DFT results

According to DFT-PBE, trimolybdenum phosphide in I-42m (+1.6% strain applied along the [100] axis) has a density of states within about 0.4 eV of the Fermi level of 0.695 states/eV per atom. At the DFT-r2SCAN level, rhombohedral Co<sub>17</sub>Th<sub>2</sub> (+3% strain applied along the [11-20] axis) shows a magnetic moment of 1.37 μB per atom. In the lab, unstrained Co17Th2 (Th2Zn17 type, R-3m) shows a saturation moment per atom of 1.27 μB (0 K). According to EAM (force field), A15 tantalum metal has an energy relative to the bcc structure of 35.17 meV/atom. At the rSCAN level, HfO<sub>6</sub>PbSr<sub>2</sub> in P4/mmm shows a calculated smallest direct gap of 1.736 eV. According to DFT-PBE, InAuPdSb in F-43m has a density of states within about 0.2 eV of the Fermi level of 0.790 states/eV per atom and a mean Fermi velocity of 5.087 10⁵ m/s. At the optB88-vdW level, ordered GeS<sub>0.25</sub>Se<sub>0.75</sub> in Pmm2 shows a calculated band gap of 0.59 eV. As measured, GeS0.25Se0.75 (alloy, Pnma) has a band gap of 1.27 eV (nanostructure, diffuse reflectance). According to DFT-PBE, zinc blende Si<sub>0.5</sub>Ge<sub>0.5</sub> has a volume of 22.0 Å³ per atom. At the rev-vdW-DF2 level, Sb<sub>2</sub>SnTe<sub>4</sub> in R-3m shows a formation energy of -0.18 eV per atom. Measurements on it find a formation enthalpy of -143.6 kJ/mol (powder, 298 K, EMF of concentration cells). At the DFT-PBE level, CNNb<sub>2</sub> in I4/mmm shows a density of 7.965 g/cm³, a mean distance to the nearest neighbour of 2.210 Å, a lattice constant a of 4.443 Å and a lattice constant c of 17.89 Å. At the DFT-PBEsol level, Cu<sub>4</sub>In in P-6m2 shows a volume of 13.7 Å³ per atom. According to DFT-PBEsol, GeSiTi in Pnma has a density of states within about 0.4 eV of the Fermi level of 0.575 states/eV per atom. According to DFT-PBE, ordered PtSi<sub>0.25</sub>Ge<sub>0.75</sub> in Pm (remark: doubtful: it includes the strain energy of another functional's geometry) has a formation energy of -0.50 eV per atom. According to revTPSS, Cl<sub>9</sub>In<sub>5</sub> in R-3c (P = 1.5 GPa) has an electron effective mass of 0.61 electron masses. At the DFT (LDA) level, orthorhombic platinum monosilicide in Pnma shows a density of states within about 0.2 eV of the Fermi level of 0.244 states/eV per atom. At the MACE-MPA-0 (machine-learned potential) level, cobalt monoaluminide in Imma shows a volume of 12.1 Å³ per atom. According to SevenNet-l3i5 (machine-learned potential), S<sub>4</sub>SnTa in P2/m (remark: doubtful: it includes the strain energy of another functional's geometry) has a formation energy of -0.67 eV per atom.